How well do first-principles methods describe K3BiS3 (P213)?

Volume. Calculations give 29.35 Å³/atom with r2SCAN+rVV10, 29.34 Å³/atom with DFT (PBEsol) and 30.44 Å³/atom with DFT (r2SCAN). Measurements give 30.13 Å³/atom (298 K, diffraction).